Calculated properties

With r²SCAN, we obtain for Lu2Ir5InB2 (space group P4/mbm) a shear modulus G of 99 GPa and an elastic modulus (E) of 258 GPa.
Calculations on the (001) surface of SnPt2O6 (space group C2/m) with r²SCAN (remark: may be polar) yield a surface energy per unit area of 0.45 J/m².
With Meep, on r2SCAN+U with the gap of HSE06, we obtain for gadolinium copper oxide (space group I4/mmm) a wire grid polarizer contrast ratio at 365 nm of 5.1 dB and a wire-grid polarizer transmittance at 365 nm of 87 %.
Calculations on YCoC (space group P4/mmm) with r²SCAN yield a mean atomic volume of 15.3 Å³/atom.
With r²SCAN, we obtain for Sn2Cu2Li3Na (space group P-4m2) a difference in %R between polarizations (λ = 633 nm) of 3 points and a redness minus yellowness (a* − b*) of 81.
Calculations on the (11-20) surface of Li2Ag (space group P6/mmm) with PBEsol yield an E_vac − EF of 3.40 eV.
With Boltzmann equation in r2SCAN, we obtain for Pt3MnO8 (space group Pmc21) a wave-like tunneling fraction of the lattice thermal conductivity at 300 K from the Boltzmann transport equation with r2SCAN of 0.27 % and a r2SCAN BTE mode-averaged phonon linewidth normalized by frequency at 300 K of 0.38 %.
With phonons at Γ and the response to a field (r2SCAN), we obtain for Se8S (space group C2) a total (electronic + ionic) dielectric constant passed to AMSET of 8.1 and an effective polar optical phonon energy of 15 meV.
With r2SCAN+rVV10, we obtain for HgGe3Si4As2 (space group P-3m1) a total magnetic moment per atom of 0.00 μB per atom.
Calculations on MgSn(BO3)2 (space group R-3) (temperature: 300, grain: 20) with Boltzmann equation in the hybrid HSE06 yield a HSE06-BTE ⟨κl⟩ at 300 K of 14.29 W m-1 K-1, a lattice contribution to the thermal conductivity at 300 K, minimized over direction (Boltzmann equation, HSE06 hybrid functional) of 10.93 W m-1 K-1, a ratio of κL along the most conductive direction to that along the least conductive at 300 K (Boltzmann transport, HSE06) of 1.46, a HSE06 mean relative line width of the phonon modes at 300 K from the Peierls-Boltzmann equation of 0.85 %, a relative coherence contribution to the lattice thermal conductivity at 300 K (BTE, HSE06) of 1.80 % and an average lattice thermal conductivity at 300 K for a grain size of 20 nm (HSE06) of 5 W m-1 K-1.
Calculations on PoSe3 (space group Cmcm) with optB86b-vdW yield a ΔEf of 0.00 eV per atom.
With PBEsol, we obtain for TlZn10Hg (space group I41/amd) a mass density of 8.93 g cm⁻³, a decomposition energy (negative if stable) of 36 meV atom⁻¹ and a DOS(EF) of 0.24 per eV per atom.
Calculations on MnNi2S3 (space group R3m) with r²SCAN yield a mass density of 4.97 g cm⁻³, a decomposition energy (negative if stable) of 21 meV atom⁻¹ and a cohesive energy per atom of 4.24 eV per atom.
With HSE06, we obtain for PbFCl-type neodymium oxide chloride (remark: 4f levels left out) a calculated Eg^dir of 6.00 eV and a calculated energy gap including spin-orbit interaction of 5.95 eV. As measured, NdOCl (P4/nmm) has a band gap of 4.57 eV (nanostructure).
Calculations on Ge7Se8 (space group Amm2) with r2SCAN+rVV10 yield a ΔEf of -0.22 eV per atom.
With r2SCAN+rVV10, we obtain for MoSb2O6 (space group P-1) a mass density of 5.77 g cm⁻³, a decomposition energy (negative if stable) of -6 meV atom⁻¹ and a cohesive energy per atom of 4.96 eV per atom.